{"formula": "hexagonal diamond Si", "xc": "GFN1-xTB (tight binding)", "calculated band gap Eg [eV]": 0.5, "observed": "band gap = 1.2 eV (4-layer polytype, optical transmission)"}